As measured, Bi12SiO20 (I23) has a highest zone-centre phonon of 822 cm⁻¹ (90 K, infrared reflectivity).
Q: What does HSE give for Bi12SiO20 [I23] (remark: without LO-TO splitting)?
A: The highest-frequency Γ mode without LO–TO splitting is 838 cm-1.

Task: estimate the r2SCAN+rVV10, averaged at 300 K result for Y2CaS4 [No. 62].
Answer: average effective mass of holes 0.82 m₀